defect chalcopyrite cadmium gallium telluride
functional: GGA-PBE
arithmetic mean of the Voigt and Reuss shear moduli: 15.26 GPa
Hill Young's modulus EH: 38.09 GPa
elastic modulus C11: 37.70 GPa
elastic modulus C12: 15.24 GPa
elastic modulus C13: 20.40 GPa

HfZrGe2O8 in No. 21
functional: GGA-PBE
arithmetic mean of the Voigt and Reuss shear moduli: 56.73 GPa
Hill Young's modulus EH: 153.1 GPa
Poisson's ratio from the Hill-averaged bulk and shear moduli: 0.349
longitudinal sound speed in the polycrystalline material: 6.435 km s⁻¹
aggregate shear-wave velocity VS: 3.099 km s⁻¹

Cd2SeTe in No. 115
functional: PET-OMAD-S (machine-learned potential)
arithmetic mean of the Voigt and Reuss shear moduli: 13.63 GPa
Hill Young's modulus EH: 37.14 GPa
elastic modulus C11: 69.23 GPa
elastic modulus C12: 27.18 GPa
elastic modulus C13: 39.08 GPa
elastic modulus C33: 55.86 GPa

TiWN in No. 157
functional: PET-MAD-S 1.6 (machine-learned potential)
arithmetic mean of the Voigt and Reuss shear moduli: 108.4 GPa
Hill Young's modulus EH: 284.3 GPa
elastic modulus C11: 390.4 GPa
elastic modulus C12: 169.4 GPa
elastic modulus C13: 195.4 GPa
elastic modulus C33: 362.1 GPa

fcc rhodium
functional: GFN1-xTB (tight binding)
arithmetic mean of the Voigt and Reuss shear moduli: 89.07 GPa
Hill Young's modulus EH: 231.8 GPa
elastic modulus C11: 302.6 GPa
elastic modulus C12: 139.8 GPa
elastic modulus C44: 94.56 GPa
Poisson's ratio from the Hill-averaged bulk and shear moduli: 0.301
expt.: shear modulus = 147 GPa (fcc, 298 K, annealed), Young's modulus = 378 GPa (fcc, 293 K, dynamic), C11 = 413 GPa (single crystal), C12 = 194 GPa (fcc, 300 K), C44 = 184.1 GPa (single crystal, 300 K), Poisson's ratio = 0.27

cadmium chloride in No. 58
functional: PET-OMAD-S (machine-learned potential)
arithmetic mean of the Voigt and Reuss shear moduli: 14.08 GPa
Hill Young's modulus EH: 37.26 GPa
Poisson's ratio from the Hill-averaged bulk and shear moduli: 0.323
longitudinal sound speed in the polycrystalline material: 3.598 km s⁻¹
aggregate shear-wave velocity VS: 1.841 km s⁻¹
Debye temperature from elastic constants: 211.7 K

In2GaAs3 in No. 156
functional: GGA-PBE
remark: doubtful
arithmetic mean of the Voigt and Reuss shear moduli: 24.53 GPa
Hill Young's modulus EH: 63.46 GPa
elastic modulus C11: 84.56 GPa
elastic modulus C12: 40.52 GPa
elastic modulus C13: 26.89 GPa
elastic modulus C33: 103.6 GPa

Al3As2Sb in No. 6
functional: MACE-MPA-0+D3(BJ) (machine-learned potential)
arithmetic mean of the Voigt and Reuss shear moduli: 30.44 GPa
Hill Young's modulus EH: 80.65 GPa
Poisson's ratio from the Hill-averaged bulk and shear moduli: 0.325
HV (empirical estimate): 4.596 GPa
longitudinal sound speed in the polycrystalline material: 5.423 km s⁻¹
aggregate shear-wave velocity VS: 2.762 km s⁻¹

PbGe4Si7 in No. 8
functional: GGA-PBEsol
arithmetic mean of the Voigt and Reuss shear moduli: 46.26 GPa
Hill Young's modulus EH: 115.3 GPa
Poisson's ratio from the Hill-averaged bulk and shear moduli: 0.246
longitudinal sound speed in the polycrystalline material: 5.629 km s⁻¹
aggregate shear-wave velocity VS: 3.268 km s⁻¹
Debye temperature from elastic constants: 384.2 K

SnSi11 in R3, on the lattice of GeSi11
functional: PET-OMat-S (machine-learned potential)
arithmetic mean of the Voigt and Reuss shear moduli: 54.39 GPa
Hill Young's modulus EH: 136.7 GPa
elastic modulus C11: 170.6 GPa
elastic modulus C12: 62.54 GPa
elastic modulus C13: 44.36 GPa
elastic modulus C33: 200.1 GPa

KTlI2 in No. 164
functional: SevenNet-l3i5 (machine-learned potential)
arithmetic mean of the Voigt and Reuss shear moduli: 3.87 GPa
Hill Young's modulus EH: 10.58 GPa
elastic modulus C11: 15.43 GPa
elastic modulus C12: 11.04 GPa
elastic modulus C13: 11.89 GPa
elastic modulus C33: 20.00 GPa

Pt3RhAl4 in No. 146
functional: MACE-MPA-0 (machine-learned potential)
arithmetic mean of the Voigt and Reuss shear moduli: 81.20 GPa
Hill Young's modulus EH: 212.5 GPa
elastic modulus C11: 293.8 GPa
elastic modulus C12: 128.5 GPa
elastic modulus C13: 132.3 GPa
elastic modulus C33: 288.0 GPa

zinc-blende indium phosphide
functional: GGA-PBE
arithmetic mean of the Voigt and Reuss shear moduli: 31.76 GPa
Hill Young's modulus EH: 81.08 GPa
elastic modulus C11: 88.17 GPa
elastic modulus C12: 46.49 GPa
elastic modulus C44: 42.14 GPa
expt.: shear modulus = 33 GPa, Young's modulus = 86 GPa, C11 = 102.2 GPa (single crystal, 298 K), C12 = 58 GPa (zincblende), C44 = 46 GPa (cubic ZnS structure)

GaAlAsSb in No. 156
functional: DFT-LDA
arithmetic mean of the Voigt and Reuss shear moduli: 35.67 GPa
Hill Young's modulus EH: 90.26 GPa
elastic modulus C11: 117.9 GPa
elastic modulus C12: 43.09 GPa
elastic modulus C13: 29.94 GPa

Ta2S5 in No. 139
functional: PET-OMAD-S (machine-learned potential)
arithmetic mean of the Voigt and Reuss shear moduli: 21.98 GPa
Hill Young's modulus EH: 59.00 GPa
elastic modulus C11: 125.5 GPa
elastic modulus C12: 81.24 GPa
elastic modulus C13: 45.71 GPa
elastic modulus C33: 53.50 GPa

AlGa3P3N in R3m
functional: GFN1-xTB (tight binding)
arithmetic mean of the Voigt and Reuss shear moduli: 37.91 GPa
Hill Young's modulus EH: 96.79 GPa
elastic modulus C11: 126.6 GPa
elastic modulus C12: 45.81 GPa
elastic modulus C13: 39.67 GPa
elastic modulus C33: 146.8 GPa